Task: estimate the DFT-HSE06 result for tetragonal Fe₂YLuLi₂H₁₂ (P4̄m2, No. 115).
Answer: computed bandgap 3.99 eV

Task: estimate the DFT-HSE06 result for rhombohedral TiZrPb₂O₆ (R3m, No. 160).
Answer: computed bandgap 3.90 eV

Task: estimate the an optimally tuned hybrid with spin-orbit coupling result for cubic pyrochlore Ti₂Bi₂O₇.
Answer: computed bandgap 3.41 eV
As measured, Ti2Bi2O7 (Fd-3m) has a band gap of 2.9 eV (powder).

Q: What does DFT-r2SCAN give for orthorhombic Ti₂Be₄O₇ (Cmc2₁, No. 36)?
A: The computed bandgap is 0.59 eV.

Q: What does G0W0 with spin-orbit coupling give for AgCdBeInTe4 (I-4)?
A: The computed bandgap is 1.18 eV.

Q: What does HSE06+D3 give for BaZn2As2 (Pnma)?
A: The computed bandgap is 0.71 eV.
In the lab, BaZn2As2 (tetragonal ThCr2Si2-type (beta), I4/mmm) shows a band gap of 0.23 eV (ceramic, four-probe dc conductivity).

Task: estimate the DFT-HSE06 result for BeGa2GeN4 (Pc).
Answer: computed bandgap 4.08 eV

Q: What does DD-RSH-CAM with spin-orbit coupling give for Tl3SbS3 (R3m)?
A: The computed bandgap is 1.65 eV.
Experimentally, Tl3SbS3 (R3m) has a band gap of 1.78 eV (optical spectroscopy).

Task: estimate the DFT-HSE06 result for half-Heusler BiNiLu.
Answer: computed bandgap 0.21 eV

Q: What does DFT-HSE06 give for triclinic SnNH₃IF (P1, No. 1)?
A: The computed bandgap is 3.82 eV.

Q: What does DFT-r2SCAN give for Y3InC2 (Cmcm)?
A: The computed bandgap is 0.00 eV.

Q: What does r²SCAN+rVV10 give for tetragonal AgRbSe₂ (P4/mbm, No. 127)?
A: The computed bandgap is 0.84 eV.

Q: What does DFT-r2SCAN give for monoclinic Ti₃Hf₂GeO₁₂ (Pc, No. 7)?
A: The computed bandgap is 3.55 eV.

Task: estimate the r²SCAN+rVV10 result for wurtzite AlN.
Answer: computed bandgap 4.87 eV
In the lab, it shows a band gap of 6.2 eV (2H, 300 K).

Task: estimate the DFT-r2SCAN result for Zr2CoNiGeSb (R3m).
Answer: computed bandgap 1.11 eV

Q: What does DFT-r2SCAN give for filled skutterudite Fe₄BaP₁₂?
A: The computed bandgap is 0.00 eV.

Q: What does DFT-HSE06 give for La2CdPdO6 (P21/c)?
A: The computed bandgap is 3.03 eV.

Task: estimate the DFT-HSE06 result for Tl2LaAgTe3 (Cmcm).
Answer: computed bandgap 1.24 eV

Task: estimate the DFT-HSE06 result for tetragonal RuP₄ (P4₁2₁2, No. 92).
Answer: computed bandgap 1.52 eV
Experiment gives RuP4 (r, CdP4 type, P21/c) a band gap of 0.38 eV (powder, 300 to 500 K, thermal gap, twice the resistivity activation energy, resistivity vs temperature).

Task: estimate the DFT-HSE06 result for rhombohedral MgPo (R3̄m, No. 166).
Answer: computed bandgap 1.03 eV

Q: What does DFT-HSE06 give for orthorhombic Zn₃Tl₂Se₄ (Pmc2₁, No. 26)?
A: The computed bandgap is 1.86 eV.

Task: estimate the DD-RSH-CAM with spin-orbit coupling result for orthorhombic MgNaBrCl₂ (Pnma, No. 62).
Answer: computed bandgap 7.21 eV

Task: estimate the DFT-HSE06 result for Sr2Hf2(O2)F10 (C2/m).
Answer: computed bandgap 5.88 eV

Task: estimate the DFT-PBEsol result for Zr2BeSi2As2 (P-4m2).
Answer: computed bandgap 0.00 eV